AlWTaTi (Pmmm) by r²SCAN+SOC → V/N 16.3 Å³ per atom
TlCaO6I (P312) by r²SCAN+D3(BJ)-ATM → V/N 14.0 Å³ per atom
HgTe (F-43m), under biaxial strain of -2.4% in the (001) plane by WC → V/N 34.3 Å³ per atom; vs observed: unstrained HgTe (F-43m): volume = 33.85 Å³/atom (diffraction)
NbGeSe (P4/nmm) by optPBE-vdW (remark: doubtful: the cells may differ in a second way, such as a distortion that only some of them made, so their differences needn't come from the stated change) → V/N 18.4 Å³ per atom
ThOHI (R-3m) by vdW-DF2 → V/N 21.7 Å³ per atom
2H-YCuO2 (P63/mmc) by PET-OMat-S (machine-learned potential) → V/N 15.6 Å³ per atom
TaNbPt2S6Se2 (Cm), -4.5% biaxial strain in the (001) plane by GFN1-xTB (tight binding) → V/N 16.0 Å³ per atom
BiCa4Se2I (I4/mmm) by vdW-DF-cx → V/N 29.5 Å³ per atom
BiFrBr6 (R-3), under biaxial strain of +0.75% in the (11-20) plane by GGA-PBEsol → V/N 35.6 Å³ per atom
In3NAs2 (P3m1), -3% uniaxial strain along [0001] by SevenNet-0 (machine-learned potential) → V/N 24.2 Å³ per atom
Sr2Sb5As (Cm) by SevenNet-l3i5 (machine-learned potential) → V/N 33.3 Å³ per atom
TaZrSeTe3 (P3m1), under biaxial strain of +1% in the (0001) plane by HSE06+D3(BJ) → V/N 25.2 Å³ per atom
InZn3LaCa (P3m1) by MACE-MPA-0 (machine-learned potential) → V/N 23.8 Å³ per atom
BaSiCl5F (I4mm) by LDA → V/N 30.6 Å³ per atom
PtPdS2 (Pmmm) by r²SCAN → V/N 18.8 Å³ per atom
YBS3 (C2/m) by PET-OMAD-S (machine-learned potential) → V/N 17.5 Å³ per atom
GaInAg2SSe3 (P1) by HSE → V/N 25.8 Å³ per atom
Zr2PdZn3In2 (P-4m2) by r²SCAN → V/N 17.9 Å³ per atom
Al2GaAs3 (C222_1) by GGA-PBEsol → V/N 22.8 Å³ per atom
W3Nb (Immm), under 4 GPa pressure by HISS → V/N 15.9 Å³ per atom
ReO3-type WO3 by SevenNet-l3i5 (machine-learned potential) → V/N 14.4 Å³ per atom; vs observed: WO3 (P21/c): volume = 13.22 Å³/atom (diffraction)
Zr2AlIn (Pmmm) by HSE → V/N 20.5 Å³ per atom
B7P2Bi3Sb2 (R3m) by PET-MAD-S 1.6 (machine-learned potential) → V/N 17.2 Å³ per atom
TeO3 (R-3c), -3% biaxial strain in the (11-20) plane by optB88-vdW → V/N 11.8 Å³ per atom; vs observed: unstrained TeO3 (R-3c): volume = 11.35 Å³/atom (diffraction)